optB88-vdW predicts that WSSe in P-6m2 (at 1.5 GPa) has a cell volume per atom of 19 Å³ per atom.
WC gives Ge2Sc2S2Te3 in Cm (at 3 GPa) a cell volume per atom of 24 Å³ per atom.
MACE-MPA-0 (machine-learned potential) gives SmZnSi in P4/nmm a cell volume per atom of 20 Å³ per atom.
PBE+D3(BJ) gives CaBi2SnO6 in R-3 (-0.75% biaxial strain in the (0001) plane) a cell volume per atom of 15 Å³ per atom.
PBEsol predicts that Ga3NSb2 in P3m1 has a cell volume per atom of 23 Å³ per atom.
rev-vdW-DF2 predicts that MoSeTe in P-6m2 (P-6m2 order with 0% unlike pairs) has a cell volume per atom of 23 Å³ per atom.
LDA gives Fe7W in Im-3m a cell volume per atom of 11 Å³ per atom.
PBE gives Ge5SnN8 in Pm a cell volume per atom of 14 Å³ per atom.
PET-OMat-S+D3(BJ) (machine-learned potential) predicts that Ag2S (silver sulphide) in Fm-3m has a cell volume per atom of 19 Å³ per atom. In experiments on Ag2S (P21/c), the volume is 18.95 Å³/atom (diffraction).
rigid-ion Morse (force field) predicts that GeSiO4 in P2_12_12 (-1.2% biaxial strain in the (100) plane) has a cell volume per atom of 9 Å³ per atom.
PBE predicts that Zn3Ga2O6 in R3m (+1% biaxial strain in the (0001) plane) has a cell volume per atom of 12 Å³ per atom.
MACE-MPA-0 (machine-learned potential) gives FePd (iron palladium) in R-3m (-3% biaxial strain in the (0001) plane) a cell volume per atom of 13 Å³ per atom.
r2SCAN+D3(BJ) predicts that 2H-niobium diselenide (-1% biaxial strain in the (0001) plane) has a cell volume per atom of 21 Å³ per atom. In experiments on unstrained NbSe2 (P63/mmc), the volume is 21.44 Å³/atom (diffraction).
PET-OMat-S (machine-learned potential) predicts that Al3GaP4 in P-43m (+1.6% biaxial strain in the (111) plane) has a cell volume per atom of 21 Å³ per atom.
AM05 gives Pb3S2Se in P-3m1 a cell volume per atom of 27 Å³ per atom.
PET-OMat-S (machine-learned potential) predicts that CoFe2O4 in Fd-3m (-1% biaxial strain in the (001) plane) has a cell volume per atom of 11 Å³ per atom.
LDA predicts that YGaN2 in I4_1/amd has a cell volume per atom of 12 Å³ per atom.
PBE predicts that Si2GeSn in P-4m2 (+1.6% uniaxial strain along [110]) has a cell volume per atom of 25 Å³ per atom.
LDA gives Li2PdAg in Fm-3m a cell volume per atom of 13 Å³ per atom.
revPBE predicts that Al2Cu in P-3m1 (+0.5% uniaxial strain along [1-100]) has a cell volume per atom of 15 Å³ per atom. Experiment gives unstrained Al2Cu (I4/mcm) a volume of 14.96 Å³/atom (diffraction).
SevenNet-0 (machine-learned potential) gives rock-salt barium monoxide a cell volume per atom of 22 Å³ per atom.
r2SCAN gives Ru5Pt3 in P-6m2 (+1.6% biaxial strain in the (0001) plane) a cell volume per atom of 15 Å³ per atom.
PBEsol gives Hg3SeTe2 in P-3m1 a cell volume per atom of 26 Å³ per atom.
PET-OMat-S+D3(BJ) (machine-learned potential) gives Bi2Ru2O7 (bismuth ruthenate) in Fd-3m (-1% biaxial strain in the (001) plane) a cell volume per atom of 12 Å³ per atom.